C6H8AuN3 (C2/m): calculated and measured properties

### Volume
| source | value | notes |
|---|---|---|
| experiment | 10.48 Å³/atom | 100 K, diffraction |
| r2SCAN+rVV10 | 10.02 Å³/atom | calculated |